compound  space group  method  remark  θ_D^el [K]  lab value
tetragonal AgSe2Tl  I41/amd  PET-OMat-S (machine-learned potential)  -  176.9  -
tetragonal ordered AlP0.5As0.5  P-4m2  PBEsol  -  442.7  -
orthorhombic ordered Ta0.5Nb0.5N  Pmm2  PBEsol  -  680.5  -
monoclinic Cu2CoSnS4 (copper cobalt tin sulfide)  C2  PET-OMat-S (machine-learned potential)  -  314.6  Cu2CoSnS4 (stannite, I-42m): Debye temperature = 276.4 K (ceramic, 97% dense, 300 K, from elastic constants, ultrasonic)
B2 nickel monoaluminide  Pm-3m  PBE  -  507.7  -
orthorhombic AlO4ScZn  Imma  PBEsol  -  659.8  -
orthorhombic K2O2Pd  Immm  PBEsol  -  245.6  -
L10 AuCu  P4/mmm  PBEsol  -  219.0  -
tetragonal CoMnSb  I-4m2  MACE-MPA-0 (machine-learned potential)  not the ground state  357.8  -
orthorhombic ordered Sn0.25Si0.25Ge0.5  Pmm2  PBEsol  -  324.9  -
orthorhombic Te (tellurium)  Pmma  PBE  -  122.5  Te (P3121): Debye temperature = 153 K (low-temperature value)
monoclinic Al4As2In3P5  Cm  PET-MAD-S 1.6+D3(BJ) (machine-learned potential)  -  362.4  -